Simulation summary

cubic NiFe (Pm-3m, No. 221) by DFT-LDA → net moment 1.74 μB per atom [experiment: Fe0.5Ni0.5 (alloy, Fm-3m): saturation moment per atom = 1.65 μB (magnetisation)]